Computed values

Calculations on Se3 V2 (space group C2/m) (under uniaxial strain of +0.8% in the [010] direction) with rVV10 yield an energy relative to the unstrained cell of 0.612 meV/atom and a uniaxial stress, positive in tension of 1.207 GPa.

Calculations on Hf1 S2 Sn1 Te2 (space group P-3m1) (+2% equibiaxial strain in (0001), other strain components zero) with HSE06+D3(BJ) yield a density of states within about 0.2 eV of the Fermi level of 0.122 states/eV per atom.

With HSE06, we obtain for Cl12 Cu2 Si1 Sn1 (space group P-1) a calculated band gap of 2.08 eV.

With PET-OMAD-S (machine-learned potential), we obtain for Al1 As2 In1 (space group P3m1) (-2% biaxial strain parallel to (11-20)) an energy relative to the unstrained cell of 6.954 meV/atom and a mean in-plane stress, positive in tension of -2.179 GPa.

With DD-r2SCANH, we obtain for K2Ti4O9 (space group C2/m) (at 12 GPa) a calculated band gap of 5.91 eV. In the lab, K2Ti4O9 (C2/m) at ambient pressure shows a band gap of 3.54 eV (optical absorption edge).

With PET-OMat-S (machine-learned potential), we obtain for YNi2Sb (space group P63/mmc) a bulk modulus of 109 GPa.

With r2SCAN+rVV10, we obtain for Ge1 Se1 Sn1 Te1 (space group Pm) (+1.5% biaxial strain parallel to (001)) an energy relative to the unstrained cell of 2.549 meV/atom and a mean in-plane stress, positive in tension of 1.025 GPa.

Calculations on C1 Sn1 Ta1 Zr1 (space group P3m1) (P3m1 ordering, 17% unlike pairs) with MACE-MPA-0 (machine-learned potential) yield an energy relative to the P-3m1 order of -6.587 meV/atom.